DFT results

compound; space group; case; expt.; method; remark; formation energy [eV/atom]
InGaSn2O6; R3; -; -; PBE; doubtful: it includes the strain energy of another functional's geometry; -1.32
ordered CdS0.8Te0.2; I-4m2, no. 119; -; -; PBEsol; -; -0.55
lead zinc sulfide Pb3ZnS4; R-3m, no. 166; -; -; PET-OMat-S (machine-learned potential); -; -0.49
D023 Pd3Tl; -; -; -; PET-OMat-S (machine-learned potential); -; -0.21
ordered Hf0.6Ti0.4N; R-3m, no. 166; -; -; SevenNet-0 (machine-learned potential); -; -1.78
BiSb3SeTe5; Cm, no. 8; -; -; LDA; -; -0.10
Pb6S3SeTe2; P3m1, no. 156; -; -; LDA; doubtful: it includes the strain energy of another functional's geometry; -0.31
magnesium zinc selenide MgZn2Se3; P3m1, no. 156; -; -; MACE-MPA-0 (machine-learned potential); -; -0.90
PtReS3Se; P3m1, no. 156; -; -; PBE+D3(BJ); -; -0.11
sodium yttrium chloride; R-3, no. 148; -; -; PET-OMat-S (machine-learned potential); -; -2.18
ordered Hf0.5Zr0.5O2; P-4m2, no. 115; -; -; r2SCAN; -; -3.74
NiSi2; Fm-3m; -; formation enthalpy -86.5 kJ/mol, or -0.299 eV/atom (298 K); PBE; -; -0.35
ordered In1.5Al0.5O3; R3, no. 146; -; -; RPBE; doubtful: it includes the strain energy of another functional's geometry; -1.79
Ag3Cu2NiSn2 intermetallic; Amm2, no. 38; -; -; LDA; doubtful: it includes the strain energy of another functional's geometry; 0.04
calcium palladium germanide CaPd2Ge2; I4/mmm, no. 139; -; -; PBE; -; -0.70
ScNbB4; Pmmm; -; -; PBE; -; -0.91
WMoO6; P21; -; -; r2SCAN; -; -2.21
lutetium scandium oxide; C2/m, no. 12; -; -; WC; doubtful: it includes the strain energy of another functional's geometry; -3.52
tin rhenium sulfide Sn3ReS8; P-6m2, no. 187; -; -; LDA; doubtful: it includes the strain energy of another functional's geometry; -0.25
B2 MgSc; -; started as Pmma; -; PBE; -; -0.03
Fe3PtCo2 intermetallic; P4/mmm, no. 123; -; -; PBE; -; -0.09
HgMnSSe; P3m1, no. 156; -; -; PBE; not the ground state; -0.30
cadmium zinc lead oxide CdZnPbO4; Pmma, no. 51; -; -; PBE; -; -1.07
BaCdPF; P4/nmm, no. 129; -; -; PBE; -; -1.84
PdN6H12O4; C2/m, no. 12; -; -; PBEsol; doubtful: it includes the strain energy of another functional's geometry; -0.46
NiAgAl6 intermetallic; P-6m2, no. 187; -; -; PET-OMat-S (machine-learned potential); -; -0.03
MoN; F-43m; -; MoN (phase not stated): formation enthalpy -17 kcal/mol; PET-OMAD-S (machine-learned potential); -; -0.22
Sn2CSiO8; Cmmm; -; -; LDA; doubtful: it includes the strain energy of another functional's geometry; -1.67
titanium(IV) oxide; P3_121, no. 152; -; TiO2 (P42/mnm): formation enthalpy -943.9 kJ/mol (298 K, CODATA review of thermochemical data); rSCAN; doubtful: it includes the strain energy of another functional's geometry; -3.20
tantalum molybdenum oxide TaMoO4; P-42_1m, no. 113; -; -; LDA; doubtful: it includes the strain energy of another functional's geometry; -2.68
InAl3Sb2As2; Amm2, no. 38; -; -; MACE-MPA-0 (machine-learned potential); -; -0.25
ordered Sn0.3Si0.7; Imm2, no. 44; -; -; SevenNet-0 (machine-learned potential); -; 0.12